First-principles data

hybrid DFT (HSE06) gives ZnAl2SiAs4 (space group I-4) a volume of 22.3 Å³ per atom. DFT (r2SCAN) gives ordered Mg0.875Cd0.125CuP (space group Pm) a volume of 14.9 Å³ per atom. DFT (r2SCAN) gives RbBaHfTaO6 (space group Cmcm) a volume of 14.9 Å³ per atom. DFT (r2SCAN) gives CaAlSiBO6 (space group C2) a volume of 9.4 Å³ per atom. r2SCAN+rVV10 gives SrCaAl4Te8 (space group P422) a volume of 32.2 Å³ per atom. r2SCAN+rVV10 predicts that SbB3O6 (space group P212121) has a volume of 12.4 Å³ per atom. DFT (r2SCAN) gives Zr6Ni16Si7 (space group Fm-3m) a volume of 12.7 Å³ per atom. r2SCANh gives KNbO2 (space group P63/mmc) a volume of 12.5 Å³ per atom. DFT (r2SCAN) gives N-niobium(V) oxide (space group C2/m) a volume of 14.2 Å³ per atom. In the lab, Nb2O5 (C2/c) shows a volume of 11.91 Å³/atom (diffraction). DFT (r2SCAN) predicts that NaLa2Th2Pa (space group P-3m1) has a volume of 32.9 Å³ per atom. DFT (r2SCAN) predicts that MgTi3C2N2 (space group R-3m) has a volume of 9.9 Å³ per atom. DFT (r2SCAN) gives hafnium mononitride (space group P6_3/mmc) a volume of 11.6 Å³ per atom. Experimentally, HfN (Fm-3m) has a volume of 11.53 Å³/atom (diffraction). r2SCANh predicts that La8AgGa15O36 (space group P2) has a volume of 13.2 Å³ per atom. DFT (r2SCAN) gives TaNiGa (space group Imma) a volume of 13.7 Å³ per atom. r2SCAN+rVV10 predicts that InSe (space group P-3m1) has a volume of 29.4 Å³ per atom. r2SCAN+rVV10 predicts that La2SiO4Te (space group Pbcm) has a volume of 16.7 Å³ per atom. DFT (r2SCAN) predicts that Sc2Hf4Ta2C7 (space group C2/m) has a volume of 13.0 Å³ per atom. HSE06+D3 predicts that W4(AsN2)(N3)23 (space group P1) has a volume of 15.2 Å³ per atom. DFT (r2SCAN) predicts that ordered Hf0.5Zr3.5Si5Se (space group Amm2) has a volume of 17.6 Å³ per atom. r2SCAN+rVV10 gives CsNi3Ge2Si2 (space group R-3m) a volume of 18.6 Å³ per atom. DFT (r2SCAN) predicts that YNiSn3 (space group Cmmm) has a volume of 23.1 Å³ per atom. DFT (r2SCAN) gives CaGeSiO5 (space group P2_12_12_1) a volume of 11.1 Å³ per atom. r2SCAN+rVV10 gives cubic cesium strontium bromide (space group Pm-3m) a volume of 41.4 Å³ per atom. DFT (r2SCAN) gives NaTa7Nb2W4Se2 (space group P4/mmm) a volume of 17.7 Å³ per atom. DFT (r2SCAN) gives LiNiSi (space group P4/nmm) a volume of 14.5 Å³ per atom. DFT (r2SCAN) gives InGeF7 (space group P-1) a volume of 12.1 Å³ per atom. hybrid DFT (HSE06) gives LiVSiO4 (space group Pnma) a volume of 9.9 Å³ per atom. DFT (r2SCAN) gives Bi2W2O9 (space group Cmc2_1) a volume of 13.6 Å³ per atom. Measurements on Bi2W2O9 (Pbcn) find a volume of 13.41 Å³/atom (298 K, diffraction). DFT (r2SCAN) gives magnesium sulphide (space group Pnma) a volume of 23.1 Å³ per atom. Measurements on MgS (Fm-3m) find a volume of 17.61 Å³/atom (diffraction). DFT (r2SCAN) gives ScPt3 (space group P6_3/mmc) a volume of 15.8 Å³ per atom. In experiments on ScPt3 (Pm-3m), the volume is 15.50 Å³/atom (diffraction). DFT (r2SCAN) gives LiHf8Ti16C16S12 (space group R3m) a volume of 13.6 Å³ per atom. DFT (r2SCAN) predicts that HfO2 (space group Pa-3) has a volume of 11.4 Å³ per atom. When HfO2 (P21/c) is measured, the volume is 11.53 Å³/atom (diffraction).